First-principles data

Task: estimate the HSE06+D3(BJ) result for the zirconium titanium selenide ZrTiSe₄ (P2/m, no. 10) (-2% [010] uniaxial strain).
Answer: near-Fermi-level density of states (DOS, window half-width ≈ 0.2 eV) 0.059 states/eV per atom, strain energy 3.576 meV/atom and uniaxial normal stress (compression negative) -2.539 GPa

Task: estimate the rev-vdW-DF2 result for the hafnium zirconium tin selenide Hf₂ZrSn₂Se₁₀ (P-3m1, no. 164) (remark: doubtful: the gap is so narrow that the bands may be inverted).
Answer: conduction-band effective mass 0.41 m_0

Task: estimate the DFT-r2SCAN result for rock-salt KBr (Fm-3m) (-3% uniaxial strain along [111]).
Answer: volume per atom 35.4 Å3/atom
In experiments on unstrained KBr (Fm-3m), the volume is 35.94 Å³/atom (diffraction).

Task: estimate the DFT-PBEsol result for the thulium palladium platinum phosphide Tm₂PdPtP₂ (P-4m2, no. 115).
Answer: net magnetization 0.56 μB/atom

Q: What does DFT-PBEsol give for Ca₃GeO₅ (P-43m, no. 215)?
A: The E_f is -2.65 eV/atom.

Task: estimate the SevenNet-0 (machine-learned potential) result for intermetallic NbPtAg₃Pd (P1, no. 1).
Answer: E_f -0.15 eV/atom

Task: estimate the DFT-r2SCAN result for the ruthenium germanide Ru₃Ge₄ (R-3m, no. 166).
Answer: ρ_calc 8.743 g cm⁻³, average distance from each atom to its closest neighbor 2.466 angstrom, a-axis lattice constant 3.704 angstrom, unit-cell edge length c 28.47 angstrom and mean Ru-site bond distance (CN = 8) 2.587 angstrom

Q: What does DFT-r2SCAN give for CsRbCu2H4 (F-43m)?
A: The conduction-band effective mass is 0.24 m_0.